Simulation summary

DFT-r2SCAN predicts that Sr2TlIn (Fm-3m) has a shear modulus of 23.8 GPa and a Young's modulus of 56 GPa. DFT-r2SCAN gives 1T-Li2MnO2 a largest atomic moment of 4.22 μB, a magnetisation of 0.00 T and a lead of parallel spins over the best other order of -31 meV per magnetic atom. DFT-HSE06 predicts that Hf2OSe3 (P2_1/m) has a calculated least direct gap of 1.32 eV. DFT-r2SCAN predicts that Mn2CoGe2 (P-6m2) has a largest atomic moment of 3.63 μB, a magnetisation of 0.00 T, a size of the spin polarisation at Fermi level of 0.0 % and a lead of parallel spins over the best other order of -15.5 meV per magnetic atom. rev-vdW-DF2 gives CaGa2Se4 (I-4) a net magnetic moment of 0.00 μB per atom. DFT-PBE predicts that Li2MnCl6 (P4_2/mnm) has a largest atomic moment of 2.73 μB, a magnetisation of 0.18 T and a lead of parallel spins over the best other order of 1 meV per magnetic atom. DFT-r2SCAN predicts that LaLu2Pt2 (P3m1) has a volume of 24.9 Å³ per atom. DFT-r2SCAN gives Na3BiMg2O6 (C2/m) a formation energy of -1.95 eV per atom. DFT-PBE predicts that PbS (Pm) has a density of 4.15 g/cm³, an energy above competing phases of 163 meV/atom and a cohesive energy of 3.39 eV/atom. In experiments on PbS (Fm-3m), the cohesive energy is 574.2 kJ/mol (standard enthalpy of atomisation at 298 K). In experiments on PbS (rock salt, Fm-3m), the density is 7.6 g/cm³ (300 K). DFT-r2SCAN gives AgBiCr2O6 (Imm2) a calculated band gap of 0.00 eV. r2SCAN+rVV10 gives BaS3 (P-42_1m) a formation energy of -1.32 eV per atom. DFT-r2SCAN predicts that Li2TcCl6 (R-3) has a largest atomic moment of 2.09 μB, a magnetisation of 0.00 T and a lead of parallel spins over the best other order of -5 meV per magnetic atom. DFT-r2SCAN predicts that Co4Be3P (P1) has a volume of 9.3 Å³ per atom. DFT-HSE06 gives BiSnBr2 (P21/m) a calculated least direct gap of 0.67 eV. DFT-HSE06 gives KMn4AsSe3 (Amm2) a calculated least direct gap of 2.44 eV and a density of 3.59 g/cm³. r2SCAN+rVV10 predicts that (C4H4N2)(C2Br4) (P-1) has a formation energy of 0.15 eV per atom. DFT-HSE06 predicts that Rb2Te (Pbcm) has a calculated least direct gap of 2.47 eV and a calculated band gap with spin-orbit coupling of 2.24 eV. As measured, Rb2Te (phase not stated) has a band gap of 3.3 eV. DFT-r2SCAN predicts that BiXeF7 (P2_1/m) has a net magnetic moment of 0.00 μB per atom. DFT-r2SCAN gives Mg2AsN3 (Cc) a volume of 11.9 Å³ per atom. DFT-r2SCAN gives Mo9H (I-4m2) a density of 9.99 g/cm³, an energy above competing phases of 57 meV/atom, a cohesive energy of 5.24 eV/atom and a states at Fermi level of 0.65 per eV per atom. r2SCAN+rVV10 predicts that NiC6I2 (R-3m) has a density of 4.10 g/cm³, an energy above competing phases of 41 meV/atom, a cohesive energy of 6.08 eV/atom and a states at Fermi level of 0.10 per eV per atom. DFT-r2SCAN predicts that PrYS3 (R32) has a density of 3.99 g/cm³ and an energy above competing phases of 65 meV/atom. r2SCAN+U predicts that MgFeF6 (C2) has a swelling on filling with Li of 2.9 %, a mean voltage on filling with Li of 6.67 V, a mean binding energy of Li in the voids of 6.67 eV per atom, a Li atoms taken up per formula unit of 1 and an energy above rivals once filled with Li of 13 meV per atom. r2SCAN+rVV10 predicts that CuMn2O4 (Imma) has a volume of 10.5 Å³ per atom. In the lab, CuMn2O4 (Fd-3m) shows a volume of 10.25 Å³/atom (diffraction).